Calculated properties

| crystal | symmetry | case | theory | V/N [Å³ per atom] | experiment |
|---|---|---|---|---|---|
| Cu$_{2}$TaSrAs$_{3}$ | Pnma | - | r²SCAN | 22.4 | - |
| InSnBSe5 | P3 | - | r2SCAN+rVV10 | 23.8 | - |
| TiMgTe | P3m1 | - | r2SCAN+rVV10 | 27.3 | - |
| Mg$_{10}$Bi$_{2}$Te$_{7}$ | P2$_{1}$ | - | r2SCAN+rVV10 | 32.6 | - |
| tetragonal Na3SbS4 | P-421c | - | r2SCANh | 23.3 | volume 23.39 Å³/atom (diffraction) |
| LaMn3AlN4 | I41/a | - | r²SCAN | 12.2 | - |
| Pd2CoSb | I4/mmm | - | r²SCAN | 15.8 | - |
| Cu$_{5}$Zr$_{3}$ | Cmcm | no spin | r²SCAN | 16.0 | - |
| TiRuO4 | I41/a | - | r²SCAN | 10.5 | - |
| Fe3Ni2Si3 | P63/mcm | - | r²SCAN | 11.2 | - |
| Zn2GeN2 | I41/amd | - | r²SCAN | 12.9 | - |
| CoYGe | Pnma | - | GGA-PBEsol | 16.8 | - |
| Rb7InGe8Te12 | R3 | - | r2SCAN+rVV10 | 35.9 | - |
| SnBiAg$_{2}$O$_{6}$ | C2 | - | r²SCAN | 15.0 | - |
| BaInAlSi | Pmn21 | - | r²SCAN | 27.3 | - |
| Ra$_{2}$SiO$_{4}$ | P2$_{1}$3 | - | r²SCAN | 20.6 | - |
| Zr18Ti5Mo3Co2 | P-6m2 | - | r²SCAN | 20.5 | - |
| VMn$_{2}$Mg$_{2}$O$_{5}$ | Immm | - | r2SCAN+U | 10.1 | - |
| SrBa$_{2}$SiO | Pnma | - | r2SCAN+rVV10 | 28.8 | - |
| SrRu2Si | Pnma | - | r²SCAN | 18.4 | - |
| Sc$_{4}$Si$_{3}$ | I-43d | - | r²SCAN | 19.6 | - |
| Zr$_{2}$CuO$_{5}$ | P2$_{1}$ | - | r²SCAN | 11.5 | - |
| Ti$_{2}$CN$_{4}$ | P3 | - | r2SCAN+rVV10 | 12.3 | - |
| Rh2P | Fm-3m | - | r²SCAN | 13.9 | volume 13.85 Å³/atom (diffraction) |